Computed values

In experiments on Sb2Se1.5S1.5 (alloy, Pnma), the band gap is 1.33 eV (nanostructure, optical absorption). With PBE+D3(BJ), we obtain for a nanosheet of ordered Sb₂Se₁.₅S₁.₅ (Pmn2₁, #31) (2 monolayers) a calculated minimum direct energy gap of 1.047 eV.

With PBE+D3, we obtain for Cd1 Hg1 S4 Zn2(010) surface (Cm, #8) (film thickness 3.9 Å) a calculated minimum direct energy gap of 2.429 eV.

In the lab, bulk MoTe2 (P63/mmc) shows a smallest direct gap of 1.03 eV (room-temperature photoluminescence). With HSE06@PBE, we obtain for a nanosheet of 3R-molybdenum(IV) telluride (3 monolayers) a calculated minimum direct energy gap of 1.473 eV.

Calculations on a thin (001)-oriented layer of silver monochloride (approximately 11 Å thick, with Na on the outermost Ag sites) with DFT (PBEsol) yield a calculated minimum direct energy gap of 3.109 eV.

Experiment gives MoO3 (orthorhombic alpha-MoO3, Pnma) a smallest direct gap of 3.2 eV (nanostructure, diffuse reflectance spectroscopy). Calculations on a nanosheet of molybdic anhydride-II (2 monolayers) with DFT-LDA yield a calculated minimum direct energy gap of 2.521 eV.

Calculations on barium hafnium sulfide(11-20) surface (P3m1, #156) (film thickness 4.4 Å) with PBE0@PBE yield a calculated minimum direct energy gap of 4.728 eV.

As measured, BN (hexagonal (h-BN), P63/mmc) has a smallest direct gap of 6.45 eV (film, doped, 300 K, photocurrent excitation spectroscopy). With DFT (PBEsol), we obtain for boron nitride (F-43m, #216) a calculated minimum direct energy gap of 8.729 eV.

Calculations on rhombohedral moly disulfide with HSE06@PBE yield a calculated minimum direct energy gap of 2.282 eV.

With HSE06@PBE, we obtain for Cd1 Pb1 Se2(100) surface (Pmn2₁, #31) (film thickness 8.1 Å) a calculated minimum direct energy gap of 1.839 eV.

Experimentally, bulk Ga2O3 (β, C2/m) has a smallest direct gap of 4.9 eV (ARPES). With PBE+D3(BJ), we obtain for monoclinic gallium sesquioxide(100) surface (film thickness 11.8 Å) a calculated minimum direct energy gap of 2.393 eV.

Calculations on SnF2 (P41212) with PBE0@PBE yield a calculated minimum direct energy gap of 5.652 eV.

Calculations on Al1 In2 N3(010) surface (Imm2, #44) (film thickness 5.1 Å) with HSE06@PBE yield a calculated minimum direct energy gap of 1.573 eV.

With HSE06@PBE, we obtain for the (0001) surface of SiSn (P-6m2) (7.0 Å film, hydrogen-capped) a calculated minimum direct energy gap of 1.052 eV.

Calculations on ordered Sn₀.₅Ge₀.₅O₂(100) surface (Cmmm, #65) (film thickness 13.1 Å) with PBE0@PBE yield a calculated minimum direct energy gap of 2.902 eV.

In experiments on Bi2 Se1 Te2 (R-3m), the band gap is 0.3 eV (n-type). With PBE+D4, we obtain for a nanosheet of Bi2 Se1 Te2 (R-3m, #166) (2 monolayers) a calculated minimum direct energy gap of 0.557 eV.

With PBEsol+D3(BJ), we obtain for a sheet of In2SeS (P63mc) (3 layers) a calculated minimum direct energy gap of 0.910 eV.

When bulk Si (Fd-3m) is measured, the smallest direct gap is 3.4 eV (300 K). Calculations on c-elemental silicon(111) surface (H-capped slab of thickness 12.6 Å) with HSE06 hybrid DFT yield a calculated minimum direct energy gap of 2.429 eV.

Measurements on bulk PbS (rocksalt, Fm-3m) find a smallest direct gap of 0.41 eV (300 K, direct). With DFT (PBE), we obtain for the (001) surface of galena (PbS) (Fm-3m) (18.1 Å film) a calculated minimum direct energy gap of 1.144 eV.

With HSE06 hybrid DFT, we obtain for a (0001) film of MgTiO3 (about 9 Å thick, with Sn for the outermost Ti) a calculated minimum direct energy gap of 3.591 eV.

In the lab, GaAlO3 (alloy, R-3c) shows a band gap of 6.45 eV (film, XPS energy-loss onset). With HSE06@PBE, we obtain for the (100) surface of monoclinic GaAlO3 (C2/m) (11.8 Å film) a calculated minimum direct energy gap of 5.112 eV.

With HSE06 hybrid DFT, we obtain for the (010) surface of InAl2P3 (Imm2) (17.8 Å film) a calculated minimum direct energy gap of 2.359 eV.

Calculations on Cl2 N2 Sn1 Zr1 (C2/m, #12) with HSE06@PBE yield a calculated minimum direct energy gap of 2.834 eV.

With r²SCAN+SOC, we obtain for Y2Sc2InN5 (C2/m) a calculated minimum direct energy gap of 1.665 eV.

Calculations on a nanosheet of Al2 Bi2 Cl8 Cu2 S3 (P6₃/m, #176) (1-layer) with HSE06 hybrid DFT yield a calculated minimum direct energy gap of 2.332 eV.